Calculated properties

formula, space group, method, mean atomic volume [Å3/atom], measured
Tl3AsS3, R3m, DFT-PBEsol, 25.7, volume = 26.41 Å³/atom (diffraction)